r2SCAN+rVV10 run on O5PdSe2 (110) surface (C2/c) finished: surface energy = 0.3 J/m2
r2SCAN+rVV10 run on BeCd3Te4 (100) surface (Pmn21) finished: surface energy = 0.4 J/m2
revTPSS run on sodium tellurate (Na2TeO4) (Pbcn) finished: formation energy = -1.5 eV/atom [lab value: Na2TeO4 (phase not stated): formation enthalpy = -1270.7 kJ/mol (298 K)]
r2SCAN run on AlPtSi (F-43m) finished: shear modulus = 44 GPa, Young's modulus = 120 GPa
r2SCAN run on GaMo2Zn3 (P4132) finished: bulk modulus = 182 GPa
band alignment (HSE06, as a correction to r2SCAN+rVV10) run on I4PdRbTl (112) surface (P4/mmm), against: TiO2 (remark: about 1.2 eV less on a face of like energy) finished: barrier for holes from rutile TiO2 by HSE06 = -2.12 eV, limiting barrier from rutile TiO2 by HSE06 = -2.12 eV
r2SCAN+rVV10 run on antimony telluride (Sb2Te3) (P-3c1) finished: volume = 34 Å³/atom [lab value: Sb2Te3 (R-3m): volume = 31.24 Å³/atom (diffraction)]
HSE06 run on lanthanum oxyorthosilicate (La2SiO5) (C2/c) finished: calculated band gap = 6.3 eV [lab value: La2SiO5 (P21/c): optical gap = 4.94 eV (undoped, indirect-allowed Tauc plot, diffuse reflectance)]
r2SCAN run on Mg2Zr5N8 (F222), interstitial He finished: binding energy of one added He atom = -0.65 eV, volume that one added He atom takes up = 1.8 Å³, change of the cell's net moment with one He atom added = 0.00 μB
r2SCAN run on K2S5Zn2Zr (C2/m) finished: bulk modulus = 34 GPa
r2SCAN run on CuRh5 (103) surface (P4/mmm) finished: work function = 5.1 eV
HSE06 run on Ba2CaO6 (C2/c) finished: calculated band gap = 3.9 eV
r2SCAN run on SrLa3Ta2V2O12 (P1), neutral O vacancy, O-rich finished: formation energy = 5.8 eV
r2SCAN run on Bi2CaTh (210) surface (P4/mmm) finished: work function = 4.1 eV
r2SCAN run on CsAlTiO4 (Pna21), (100) surface finished: ionization potential = 5.6 eV
r2SCAN run on Ni13Pt11 (P-3m1) finished: volume = 13 Å³/atom